Computed values

With LAK with a full core hole on r²SCAN geometries, we obtain for an O atom (neighbours In at 2.05 Å (which has 5 O), In at 2.10 Å (6 O), In at 2.12 Å (6 O)) in non-crystalline In–Ga–Zn oxide with [In]:[Ga]:[Zn] = 5:1:3 (quenched structure 3, no defects, broadening of 1 eV, energy axis shifted so the ZnO peak matches experiment) (remark: not checked against measurements; a learned potential made the glass) a peak cross-section of the O K-edge absorption (1st of 3 peaks) of 0.89 Mb, a peak cross-section of the O K-edge absorption (2nd of 3 peaks) of 0.78 Mb and a peak cross-section of the O K-edge absorption (3rd of 3 peaks) of 0.68 Mb.
With RPBE//rev-vdW-DF2, we obtain for surface decomposition of SiCl2CH3* to SiClCH3* + Cl* on the Si termination of tetragonal-phase MoSi2(112) (remark: no saddle, as the path falls straight to the products) an energy of the proposed path's top above the adsorbed reactant of 0.76 eV.
With DFT-PBEsol, we obtain for sulfur in an interstitial position (S$_{i}$) in CoSi (P2$_1$3, #198) (remark: not checked against measurements; a host atom left its site as it relaxed; may not be converged with the cell's size) a formation energy relative to that of S's most stable site (extreme Co-rich limit, where a native defect costs no energy) of 6.17 eV, a formation energy relative to that of S's most stable site (extreme Si-rich limit, where a native defect costs no energy) of 4.13 eV and a formation energy relative to that of S's most stable site (chemical potentials midway between their two extremes) of 5.15 eV.
With ωB97M-V without VV10//ωB97X-D3(BJ), we obtain for gaseous CuH(acac) (name: (acetylacetonato)hydridocopper) a dipole moment of 3.60 D.
In experiments on Mg3FeAl9Si5 (P-62m), a = 6.64, c = 7.92 Å (diffraction). With DFT-r2SCAN, we obtain for π-Mg$_3$FeAl$_9$Si$_5$ a lattice constant a of 6.587 Å and a lattice constant c of 7.841 Å.
With scalar-relativistic PBE0, we obtain for a pair of neutral Cr and Ta atoms in vacuum (head-on approach along the lowest potential curve found, at the stated c.m. energy) (remark: not checked against measurements) a distance of closest approach (at 300 eV) of 0.833 Å, a distance of closest approach (at 1000 eV) of 0.626 Å and a distance of closest approach (at 3000 eV) of 0.4519 Å.
Calculations on gaseous ReOF2 (name: difluorooxorhenium) with ωB97M-V//ωB97X-D3(BJ) yield a ground-state spin multiplicity of 2.
Calculations on B$_{i}$ migration in cubic AlAs (path: the lowest for long-range travel, charge +1) with DFT-PBEsol (remark: not checked against measurements) yield a migration barrier of 0.13 eV.
Calculations on an O atom (bonded to 1 In, 1 Ga and 1 Zn at 1.89 to 2.16 Å) in a-InGaZnO$_4$ model prepared by cooling at 3 K/ps (non-defective cell, melt-quench realization 8) with LAK on r²SCAN geometries (remark: such values missed their lab check; a learned potential made the glass; the sign means little, as η is near 1) yield a quadrupole coupling C_Q of ¹⁷O of -3.78 MHz.
Calculations on the adsorbed product of the step O-H* + Hf(OtBu)4 → O-Hf(OtBu)3* + tBuOH on hydroxyl-covered (0001) face of alpha-Al$_2$O$_3$ bearing 15.3 bridged OH groups per square nanometre (coverage 0.73 × 10¹⁴ cm⁻²) with r²SCAN on r²SCAN+rVV10 geometries (remark: the product may have lower forms) yield a shift of the vacuum level by the adsorbate (relative to the adsorbate-free surface) of 0.44 eV.
Calculations on the elementary step N$_2$H$_4$* + O* → NH$_2$NH* + OH* on Mo(321) with r²SCAN+rVV10//rev-vdW-DF2 (remark: not checked against measurements) yield a reaction energy (each species adsorbed separately) of -0.39 eV.
Calculations on gaseous GaCl2(OSiMe3)⁻ (doublet, anion of: dichloro(trimethylsiloxo)gallium) with ωB97X-D3(BJ) yield a highest Hirshfeld spin population on one Cl atom of 0.11 and a Hirshfeld spin population on the trimethylsiloxo ligand of 0.07.
With HISS + transition-state theory with a kT/h prefactor, we obtain for a regular O atom near the interface of amorphous Al2O3 on amorphous In3GaZn2O8 (0.1 Å into the amorphous In3GaZn2O8 from interface 1, total charge +1, reaction: O-H → H on another O, sought towards the channel's middle) (remark: one path at one site in one model; not checked against measurements) a log10 of the zero-point-corrected forward rate per second (at 125 °C) of 9.0, a log10 of the zero-point-corrected forward rate per second (at 400 °C) of 10.8, a log10 of the zero-point-corrected reverse rate per second (at 125 °C) of 3.3 and a log10 of the zero-point-corrected reverse rate per second (at 400 °C) of 7.5.
Calculations on the reaction WHF5* + H* → WF5* + H2* on W(110) with rev-vdW-DF2 (remark: this method missed its lab check; only an estimate, as no saddle converged) yield an activation barrier from the separately adsorbed reactants of 0.66 eV.
Calculations on gaseous GeH3(OtBu) (name: (tert-butoxy)germane) with ωB97M-V//ωB97X-D3(BJ) (remark: not checked against measurements) yield a vertical ionization energy of 9.63 eV and an adiabatic ionization energy of 9.04 eV.
Calculations on a pair of neutral B and Sn atoms in vacuum (different orbitals for different spins, lowest state found) with scalar-relativistic r²SCAN yield an expectation value of S² (1.5 Å apart) of 0.76, an expectation value of S² (1.6 Å apart) of 0.78, an expectation value of S² (1.8 Å apart) of 3.75 and an expectation value of S² (2 Å apart) of 3.75.
Calculations on the reaction [C2H3O2]* + Hf(MeCp)2Me2 → Me* + [C2H3O2]Hf(MeCp)2Me (Hf(MeCp)2Me2 = dimethylbis(methylcyclopentadienyl)hafnium) at a full inhibitor layer of acetic acid (bound by AcOH + OH* → C2H3O2* + H2O; 3.4 per nm²), less one molecule per cell, on a-SiO$_2$ (4.1 OH/nm²) (1.45 nm² of surface per supercell) with optB88-vdW//r²SCAN+rVV10 (remark: not checked against measurements; from a constrained structure, not a true saddle; one patch of a glass that a learned potential made; the slab has a lower form) yield a transition-state energy (relative to the separated reactants) of 0.20 eV and an activation barrier (from the adsorbed state) of 1.22 eV.
With r²SCAN on HSE06 geometries, we obtain for a hydrogen–aluminum defect pair (H$_{i}$–Al$_{Si}$) in sinoite (Si$_2$N$_2$O) (charge -1, spin 1/2, about C1 symmetry, nucleus: Si with 1 O at 1.62 Å and 3 N at 1.71 to 1.73 Å, 2.89 Å from the atom with the most spin) (remark: this charge is never the stable one; the isotropic part lacks core polarization) an isotropic ²⁹Si hyperfine coupling a of -1.26 MHz and an axial ²⁹Si hyperfine coupling b (A∥ = a + 2b) of -0.54 MHz.
Calculations on interstitial Cl in 2H-MoSe2 (P63/mmc) with DFT-HSE06 yield a distance from the Cl atom to its nearest neighbour, Se (charge +1) of 2.24 Å and a distance from the Cl atom to its nearest neighbour, Se (charge -1) of 2.72 Å.
With r²SCAN on HSE06 geometries, we obtain for Al on Ti's site next to a vacancy of O in rutile TiO2 (P42/mnm) (charge +2, spin 1/2, about C1 symmetry, nucleus: O with 1 Al at 1.92 Å and 2 Ti at 2.18 to 2.20 Å, with the most spin) a quadrupole coupling eQVzz/h of ¹⁷O of -12.5 MHz and a net spin on the atom (in its Voronoi cell) of 0.809 electrons.
With rev-vdW-DF2, we obtain for the reaction Mo(CH3C(CH2)(CH3)N)((CH3)3CN)* → Mo((CH3)3CN)* + CH3C(CH2)(CH3)N* on Mo/N-terminated β-Mo2N(001) (remark: this method puts whole depositions too far uphill; the program warned about an electronic state) a reaction energy (each species adsorbed separately) of 1.12 eV.
With RPBE + transition-state theory with r²SCAN vibrations, we obtain for the Cu adatom on Al/Cu-terminated θ-CuAl2(101) (surface atoms repositioned to the most stable arrangement identified in the cell of the ideal termination) (remark: the same calculation in r2SCAN missed its lab check on pure metals' adatoms; its lowest form is Cu on Al's site plus Al adatom; a lower path may exist; this form of the face wouldn't be stable in equilibrium; the path runs obliquely to this direction) a log10 of the defect's own diffusion coefficient in cm²/s at 300 °C (across [-1-11]) of -9.2, a log10 of the surface mass-transport diffusivity δD in cm³/s at 100 °C (across [-1-11], stoichiometric crystal) of -23.7, a log10 of the surface mass-transport diffusivity δD in cm³/s at 300 °C (across [-1-11], stoichiometric crystal) of -18.8 and a log10 of the surface mass-transport diffusivity δD in cm³/s at 400 °C (across [-1-11], stoichiometric crystal) of -17.5.
With DFT-r2SCAN, we obtain for the Cl-for-Ru substitution at the coincidence-type interphase boundary between (110)-oriented RuAl and (0001)-oriented Ti (most stable site, 1 solute atom per 1.26 nm² of interface area, commensurate at 10:18 surface cells, rotation 5.3°, ε(Ti) = -2.2% and -4.2%) (remark: an idealized interface, with no sites tried inside the Ti; a lower structure may exist; a lower, rearranged form isn't counted) a shortest Cl-Ti distance from the solute of 2.35 Å, a shortest Cl-Ru distance from the solute of 2.46 Å, a shortest Cl-Al distance from the solute of 2.61 Å, a Hirshfeld magnetic moment of the Cl solute of 0.00 μB and a Voronoi volume of the Cl solute of 15.2 Å³.
Calculations on wz-Al$_{0.67}$Sc$_{0.33}$N with a cation-site Y concentration of 16.7% ((0001) film, biaxial strain ε = +3%, one Al$_{24}$Sc$_{16}$Y$_8$N$_{48}$ quasirandom cell, no domain walls) with DFT-r2SCAN (remark: not checked against measurements) yield an elastic constant C11 of 235 GPa, an elastic constant C12 of 131 GPa, an elastic constant C13 of 119 GPa, an elastic constant C33 of 137 GPa and an elastic constant C44 of 115 GPa.
With PBEsol + transition-state theory with r²SCAN vibrations, we obtain for the Ni vacancy on Si-terminated fluorite NiSi2(311) (bulk-terminated, minimum-surface-energy termination) (remark: the same calculation in r2SCAN missed its lab check on pure metals' adatoms; its lowest form is Si vacancy plus Si on Ni's site; a lower path may exist; a lower form of the defect may exist; may depend on the cell's size; this ideal face wouldn't be stable in equilibrium) a log10 of the defect's own diffusion coefficient in cm²/s at 300 °C (along [0-11]) of -16.8.
Calculations on a coherent epitaxial Mg layer on clean TiN(100) with r²SCAN+rVV10 (remark: this method missed its lab check on wetting) yield an energy per atom to add monolayer 1 from the unstrained bulk metal (negative if it wets) of -0.03 eV, an energy per atom to add monolayer 2 from the unstrained bulk metal of 0.07 eV, an energy per atom to add monolayer 3 from the unstrained bulk metal of 0.07 eV, a change in surface energy from the first monolayer, against the bulk metal of -0.06 J/m² and a binding energy per atom of the first monolayer against free atoms (positive if bound) of 1.85 eV.
With transition-state theory on rev-vdW-DF2//r²SCAN+rVV10, we obtain for the reaction O-H* + Ru(PhEt)(Et-chd) → O-Ru(PhEt)(Et-chd·H)* (Ru(PhEt)(Et-chd) = (1-ethyl-1,4-cyclohexadiene)(ethylbenzene)ruthenium) on a-HfO$_2$ (6.7 OH/nm²) (1.19 nm² supercell, gas pressure 10 Pa) (remark: this method missed its lab check on sticking probabilities; a lower path may exist; a structure isn't fully relaxed; crowded by its periodic images; one patch of a glass that a learned potential made; the product can fall back, so it assumes a further step that takes 1 s) a log10 of the net rate per site in s⁻¹, ignoring competing reactions (150 °C) of -10.0, a log10 of the net rate per site in s⁻¹, ignoring competing reactions (250 °C) of -11.2, a log10 of the net rate per site in s⁻¹, ignoring competing reactions (350 °C) of -12.1 and a log10 of the net rate per site in s⁻¹, ignoring competing reactions (450 °C) of -12.7.
Calculations on one HCl molecule in amorphous Si4O5N2 (at one cell's bottleneck, in a ring of 6 Si, 1 N and 5 O atoms, centred 1.93 Å from the nearest atom of the undisturbed glass, closest contact H to O 2.25 Å, at the transition state) with r²SCAN+rVV10 (remark: a learned potential made the glass; for the intact gas, which may also react with the glass) yield a harmonic wavenumber of the guest with the glass held still (highest mode) of 2900 cm-1, a harmonic wavenumber of the guest with the glass held still (2nd highest mode) of 430 cm-1, a harmonic wavenumber of the guest with the glass held still (3rd highest mode) of 340 cm-1, a harmonic wavenumber of the guest with the glass held still (4th highest mode) of 290 cm-1 and a harmonic wavenumber of the guest with the glass held still (5th highest mode) of 240 cm-1.
With rev-vdW-DF2//r²SCAN+rVV10, we obtain for the reaction [C5H7O2]* + HfCl4 → Cl* + [C5H7O2]HfCl3* at a full inhibitor layer of acetylacetone (enol) (bound by Hacac → C5H7O2* + ½ H2; 2.7 per nm²) on clean (0001) surface of cobalt (1.47 nm² of surface per supercell) (remark: not checked against measurements) a reaction energy (from the separated reactants to the adsorbed products) of -0.85 eV.
Calculations on the wet-etch step in which aqueous OH⁻ breaks the Ge-Sn bond of the GeSn cluster model Ge(OH)$_3$-SnH$_3$ (3 added explicit waters, c(etchant) = 1 mol/L, along the associative path) with ωB97M-V/C-PCM//B3LYP-D4 (remark: this method missed its lab check) yield a Gibbs energy of the reactant complex relative to the separated reactants (25 °C) of 3.5 kJ/mol, a Gibbs energy of the first transition state relative to the separated reactants (Ge-O forms, 25 °C) of 17.3 kJ/mol, a Gibbs energy of the first intermediate relative to the separated reactants (adduct, 25 °C) of 1.2 kJ/mol, a Gibbs energy of the second transition state relative to the separated reactants (Ge-Sn breaks, 25 °C) of 24.5 kJ/mol, a Gibbs energy of the second intermediate relative to the separated reactants (with the bond broken and a new group on the center, 25 °C) of 10.2 kJ/mol and a Gibbs energy of the third transition state relative to the separated reactants (H transfer, 25 °C) of 56.6 kJ/mol.
Calculations on a surface O atom (bonded to H and Si, and to Ta of the adsorbate; 0.1 Å above the adsorbate-free surface's top heavy atom) beside intact adsorbed Ta(NMe2)5 on Si(100)-(2×1), with one OH and one H on each dimer, and every OH on the same side of the row (coverage 0.85 per nm²) with r²SCAN+rVV10 yield a bond length O-H of 0.97 Å, a bond length O-Si of 1.69 Å and a bond length O-Ta (to the adsorbate) of 2.55 Å.
With r²SCAN+rVV10 with PBEsol's Born charges and ε∞, we obtain for perovskite GdScO3 ((001) film at -1% biaxial strain, space group P21/m, pseudocubic axes a ≤ b, single domain at 0 K and fixed strain) (remark: not checked against measurements) a permittivity between fields of ±1 MV/cm (normal to the film) of 24.5, a polarization induced by 1 MV/cm (normal to the film) of 2.08 μC/cm² and an energy density stored at 1 MV/cm (normal to the film) of 1.04 J/cm³.